Computed values

Task: estimate the GFN1-xTB (tight binding) result for zinc blende Sn0.5Ge0.5.
Answer: volume per atom 28.3 A^3/atom

Task: estimate the DFT (r2SCAN) result for cubic MgRuIrGe [F-43m].
Answer: volume per atom 13.9 A^3/atom

Q: What does r²SCAN+rVV10 give for Ag3TiF7 [R3m] (+2% uniaxial strain along [11-20])?
A: The volume per atom is 13.0 A^3/atom.

Q: What does DFT-PBEsol give for cubic NaMgRhH6 [F-43m]?
A: The volume per atom is 8.6 A^3/atom.

Q: What does SevenNet-0 (machine-learned potential) give for PtPbBiO6 [P312] (+1.2% biaxial strain in the (0001) plane)?
A: The volume per atom is 15.3 A^3/atom.

Q: What does DFT-PBEsol give for Na2Li2CaP2 [R-3m] (-0.8% uniaxial strain along [1-100])?
A: The volume per atom is 19.1 A^3/atom.

Task: estimate the r²SCAN+rVV10 result for hexagonal MoIr3 [P63/mmc].
Answer: volume per atom 14.3 A^3/atom
Measurements on it find a volume of 14.29 Å³/atom (diffraction).

Task: estimate the DFT-PBEsol result for GaAl3N4 [P-43m].
Answer: volume per atom 10.7 A^3/atom

Q: What does DFT (r2SCAN) give for orthorhombic LaYRu2Co2B4 [C222] (-0.75% uniaxial strain along [100])?
A: The volume per atom is 13.9 A^3/atom.

Q: What does HSE06+D3 give for tetragonal ScAgTe2 [P-4m2]?
A: The volume per atom is 31.7 A^3/atom.

Task: estimate the PET-OMat-S (machine-learned potential) result for L12 TiNi3.
Answer: volume per atom 11.7 A^3/atom
Experiment gives TiNi3 (P63/mmc) a volume of 11.67 Å³/atom (diffraction).

Q: What does DFT (r2SCAN) give for W4Rh [I4/mmm]?
A: The volume per atom is 15.6 A^3/atom.

Task: estimate the vdW-DF3-opt2 result for rhombohedral CuBr3 [R-3m].
Answer: volume per atom 25.8 A^3/atom

Q: What does hybrid DFT (HSE06) give for tetragonal TaAuNi2 [I4/mmm]?
A: The volume per atom is 13.7 A^3/atom.

Task: estimate the DFT-PBEsol result for trigonal ordered In0.25Ga0.75P0.75Sb0.25 [P3m1].
Answer: volume per atom 23.4 A^3/atom

Task: estimate the r²SCAN+D3(BJ) result for gamma-TiCu [P4/nmm].
Answer: volume per atom 13.8 A^3/atom
Experiment gives TiCu (P4/nmm) a volume of 14.22 Å³/atom (diffraction).

Task: estimate the GFN1-xTB (tight binding) result for trigonal PbSi7 [P3m1].
Answer: volume per atom 24.1 A^3/atom

Q: What does DFT-PBEsol give for tetragonal Tl2SeBr6 [I4/m]?
A: The volume per atom is 29.8 A^3/atom.

Q: What does HSE06+D3(BJ) give for monoclinic arsenic (As) [C2/m]?
A: The volume per atom is 20.2 A^3/atom.
In experiments on As (R-3m), the volume is 21.52 Å³/atom (299 K, diffraction).

Q: What does HISS give for cubic NbIrAgAl [F-43m]?
A: The volume per atom is 15.7 A^3/atom.

Task: estimate the PET-OMat-S (machine-learned potential) result for cubic nickel ditelluride (NiTe2) [Pa-3].
Answer: volume per atom 21.8 A^3/atom
Measurements on NiTe2 (P-3m1) find a volume of 22.94 Å³/atom (diffraction).

Q: What does hybrid DFT (HSE06) give for monoclinic AuAsTe4 [C2/m] (at 3 GPa)?
A: The volume per atom is 25.4 A^3/atom.

Task: estimate the MS-PBEl result for rhombohedral Ca2FeAgO6 [R-3].
Answer: volume per atom 11.8 A^3/atom

Task: estimate the PET-OMAD-S (machine-learned potential) result for rock salt vanadium carbide.
Answer: volume per atom 8.7 A^3/atom
Experiment gives it a volume of 9.14 Å³/atom (diffraction).

Task: estimate the MACE-MPA-0 (machine-learned potential) result for monoclinic MgYCuP2 [Cm].
Answer: volume per atom 19.2 A^3/atom

Q: What does DFT-PBEsol give for tetragonal ordered In2As0.5P0.5Bi [I-4] (+1.5% biaxial strain in the (001) plane)?
A: The volume per atom is 32.2 A^3/atom.

Task: estimate the DFT (r2SCAN) result for Ca2La2Rh [P4/mmm].
Answer: volume per atom 36.8 A^3/atom

Task: estimate the DFT (r2SCAN) result for TiP-type zirconium monoarsenide (at 10 GPa).
Answer: volume per atom 19.1 A^3/atom
In the lab, ZrAs (P63/mmc) at ambient pressure shows a volume of 20.16 Å³/atom (diffraction).

Task: estimate the DFT-PBEsol result for orthorhombic NaIn2I3 [Immm].
Answer: volume per atom 37.5 A^3/atom

Q: What does PET-OMat-S (machine-learned potential) give for monoclinic ordered Ge0.25Si0.75 [Cc]?
A: The volume per atom is 19.2 A^3/atom.

Q: What does DFT-PBEsol give for tetragonal TaGeP [P4/nmm]?
A: The volume per atom is 15.6 A^3/atom.

Q: What does DFT (LDA) give for rhombohedral ordered In0.4Ga0.4Al0.2N [R3m]?
A: The volume per atom is 12.6 A^3/atom.